Crystal  Symmetry  Case  Theory  Remark  Result  expt.
GaInN2(11-20)  R3m  6.7 Å thick film  DFT-PBEsol  -  EA 4.56 eV  -
TiZrHf2O8  Pm  point defect Ta(Hf) (site 1 of 2), substitution level 1/4  revPBE  -  total spin magnetic moment of the cell 1 μB; largest atomic spin magnetic moment 0.517 μB  -
Cs2FCl  R-3m  neutral point defect V(F), 28-atom supercell, -1.2% in-plane biaxial strain, (0001)-oriented in the ordered crystal's frame, pure-element reservoirs  r2SCAN+D4  doubtful: it includes the strain energy of another functional's geometry  formation energy 6.60 eV  -
AlInCu2O4(10-10)  P-3m1  8.0 Å thick film  DFT-PBEsol  -  EA 4.44 eV  -
La2H5  I41/amd  neutral point defect V(H) (12-fold site), 28-site supercell, μ_La at the La-rich limit  DFT-PBEsol  -  formation energy -0.34 eV  -
B12GeC2  Cm  -  DFT (LDA)  doubtful  directionally averaged hole effective mass (harmonic mean) 0.729 m_0  -
RuNi  P4/mmm  -  AM05  doubtful: it includes the strain energy of another functional's geometry  formation energy from the elements 0.20 eV per atom  -
SnGeTi2O8  P3  -  DFT-r2SCAN  -  volume 22.7 Å³ per atom  -
Si2CGe  P-4m2  point defect Al(Si) (next to 4 C), dopant: Al, 6.25%  DFT (LDA)  -  electronic density of states near the Fermi level (within about 0.4 eV) 0.123 states/eV per atom  -
GaAl3P4  P63mc  -  DFT-PBEsol  doubtful: it includes the strain energy of another functional's geometry  formation energy from the elements -0.52 eV per atom  -
Al4InP5(11-20)  R3m  7.8 Å thick film  DFT-PBEsol  -  mean distance to the closest neighbouring atom 2.355 angstrom; z_max − z_min of the slab's atomic positions 6.821 angstrom; minimum nearest-neighbour distance 2.322 angstrom  -
ZrHfN2I2  R3m  -  DFT (LDA)  -  directionally averaged hole effective mass (harmonic mean) 0.603 m_0  -
Bi3AsSb4Se6Te6  Pm  -  PBE+D3(BJ)  doubtful: the gap is so narrow that the bands may be inverted  effective mass of electrons 0.16 m_0  -
CdSO4  Cmcm  -  DFT-r2SCAN  doubtful  directionally averaged hole effective mass (harmonic mean) 3.358 m_0  -
Ti7TaSi8  Pmmm  point defect Nb(Ti) (site 5 of 5), substitution level 1/14  MACE-MPA-0 (machine-learned potential)  -  substitution energy 0.39 eV  -
Sr3LiAsO6  R-3c  -  DFT-PBEsol  -  B0 109 GPa  -
B2 CoAl  -  -  RPBE  -  volume 11.9 Å³ per atom  -
HgCdSSe  P3m1  -  DFT-r2SCAN  -  cell parameter a 4.274 angstrom; lattice parameter c 6.965 angstrom; density 6.391 g/cc; mean distance to the closest neighbouring atom 2.585 angstrom; minimum nearest-neighbour distance 2.554 angstrom  -
Ga5As4Bi  Cm  point defect P(As) (site 2 of 2), substitution level 1/12  DFT-PBEsol  -  calculated highest occupied to lowest unoccupied eigenvalue gap 0.000 eV  -
MoWTa(010)  Amm2  4.5 Å thick film  PET-OMAD-S (machine-learned potential)  -  specific surface energy 3.02 J m⁻²  -
HgCdCs2Cl6  Fm-3m  -  DFT-r2SCAN  -  effective mass of electrons 0.22 m_0  -
Al3InC3  P-6m2  point defect Tl(In), substitution level 1/4  PET-OMAD-S (machine-learned potential)  -  substitution energy 0.38 eV  -
VSe2  P-3m1  sheet, 2 layers  vdW-DF-cx  not the ground state  net magnetization 0.05 μB per atom  -
CoPdAs  Pnma  (010) surface, 5.5 Å film  DFT-PBEsol  doubtful: it includes the strain energy of another functional's geometry  specific surface energy 1.64 J m⁻²  -
zircon-type VYO4  -  -  DFT-PBEsol  -  calculated lowest direct bandgap 2.886 eV  band gap 3.78 eV (optical absorption)
GaInSe2  P63mc  freestanding sheet, layer count 3  HSE06@PBE  -  calculated band gap 1.38 eV  -
Tl  Im-3m  -  DFT-PBE  -  volume 31.4 Å³ per atom  volume 29.25 Å³/atom (diffraction)
ZrCo2Si2  I4/mmm  point defect Al(Si), substitution level 1/10  DFT-PBE  doubtful: it includes the strain energy of another functional's geometry  substitution energy 1.12 eV  -
ilmenite-type KSbO3(11-20)  -  11.0 Å thick film  DFT-PBE  -  calculated band gap 2.32 eV  -
ZnTl2ICl3  P21  -  AM05  -  B0 14 GPa  -
SnGe  Imm2  -  DFT-r2SCAN  -  cell parameter a 4.329 angstrom; lattice parameter b 4.335 angstrom; lattice parameter c 30.73 angstrom  -
GeSiO4  P21  (001) surface, 21.4 Å film  HSE06@PBE  -  calculated band gap 4.46 eV  -